With GGA-PBEsol, we obtain for Mg₂TiO₄ (Imma) (-2.4% biaxial strain in the (010) plane, other dimensions held) (remark: doubtful: two programs disagree under PBEsol) a strain energy per atom of 14.45 meV atom⁻¹.

With HSE, we obtain for SrMnIn₃ (Pm3̄m) a highest spin moment of any atom of 3.693 μB.

Calculations on Sr₂ZnAg₄Ga₃ (P4̄m2) with PET-OMAD-S (machine-learned potential) yield a wavenumber of the lowest-lying optical phonon at the Brillouin zone centre (negative if imaginary) of 41.80 cm⁻¹.

With rev-vdW-DF2, we obtain for HfZrO₄ (P4̄m2) (+2.4% biaxial strain in the (001) plane) a strain energy per atom of 22.03 meV atom⁻¹ and an average of the two in-plane principal stresses (tension taken as positive) of 12.62 GPa.

With HSE, we obtain for La₂PtNi₃ (R3̄m) an elastic stiffness coefficient c33 of 162.9 GPa, an elastic stiffness coefficient c44 of 32.68 GPa, a Voigt-Reuss-Hill Poisson ratio ν_VRH of 0.364, a polycrystalline longitudinal sound velocity of 3.965 km s⁻¹, a transverse elastic wave velocity in the polycrystal of 1.831 km s⁻¹ and a Θ_D (elastic) of 237.3 K.

Calculations on HfWMn₄ (P3̄m1) with HSE yield a mean density of states in a window of roughly ±0.4 eV centred on E_F of 0.714 states/eV per atom.

With PET-OMat-S (machine-learned potential), we obtain for Nb₂WCo₄Ag (Pmmm) a formation energy of 0.16 eV per atom.

With DFT-LDA, we obtain for CsUF₆ (R3̄) a net spin moment of 0.12 μB per atom.

With SCAN, we obtain for pyrochlore Sc₂Si₂O₇ (Fd3̄m) (+6.75% shear strain between [001] and [110]) a CBM effective mass of 2.24 m_0.

With DFT-LDA, we obtain for MgZrCoIn (F4̄3m) a bulk modulus of 127 GPa.

With CHGNet 0.3.0 (machine-learned potential), we obtain for hexagonal Mn5Ge3 (P63/mcm) (+1.2% biaxial strain in the (0001) plane) a strain energy per atom of 2.662 meV atom⁻¹ and an average of the two in-plane principal stresses (tension taken as positive) of 2.418 GPa.

Calculations on TaCr4Al3 (P4/mmm) with PET-OMat-S (machine-learned potential) yield a formation energy of -0.02 eV per atom.

With DFT-LDA, we obtain for Y4AsC2Se (P2/m) a formation energy of -1.01 eV per atom.

Calculations on MgV₂S₄ (Pnnm) with r²SCAN yield a formation energy of -1.25 eV per atom.

With PET-OMAD-S (machine-learned potential), we obtain for ZrCd₂ (I4₁/amd) (-0.75% biaxial strain in the (001) plane) a volume of 20.5 Å³ per atom.

With HSE, we obtain for RhNiCu₃Al₅ (P4mm) a mean density of states in a window of roughly ±0.2 eV centred on E_F of 0.238 states/eV per atom.

Calculations on rock salt CdO with WC yield a calculated bandgap energy of 0.00 eV. In experiments on it, the band gap is 0.8 eV (rock-salt, 298 K, indirect).

Calculations on Cd₅S₄Te (I4̄) with SevenNet-0 (machine-learned potential) yield a formation energy of -0.59 eV per atom.

With SevenNet-l3i5 (machine-learned potential), we obtain for villiaumite (NaF) a volume of 13.0 Å³ per atom. As measured, NaF (Fm-3m) has a volume of 12.49 Å³/atom (341 K, diffraction).

With PBEsol+DMFT, we obtain for MgHfNi4 (F-43m) (-3.6% biaxial strain in the (001) plane) a maximum PM-phase persistent d-shell moment of 0.066 μB, a largest instantaneous d-shell moment m_inst of 0.999 μB and a quasi-particle mass in units of the bare band mass of 1.334.

Calculations on BaCuSeF (P4/nmm) with PET-OMat-S (machine-learned potential) yield a volume of 21.0 Å³ per atom.

With TPSS, we obtain for Ba₂ScBiO₆ (R3̄) a volume of 14.9 Å³ per atom.

Calculations on YAu₄Li₂ (I4/mmm) with PET-OMAD-S (machine-learned potential) yield a Hill-averaged shear modulus G_H of 22.91 GPa, an E_VRH of 63.42 GPa, an elastic stiffness coefficient c11 of 120.8 GPa, an elastic stiffness coefficient c12 of 82.39 GPa, an elastic stiffness coefficient c13 of 59.91 GPa and an elastic stiffness coefficient c33 of 180.6 GPa.

Calculations on Hf₂TiSiC₄ (P3m1) (P3m1 order with 20% unlike pairs) with PET-OMat-S (machine-learned potential) yield a volume of 14.0 Å³ per atom.